DFT results

Within DFT (PBEsol), orthorhombic AgAl (Cmmm, #65) (at 10 gigapascals) is found to have a volume of 15 Å3/atom. Measurements on AgAl (R-3m) at ambient pressure find a volume of 17.18 Å³/atom (diffraction).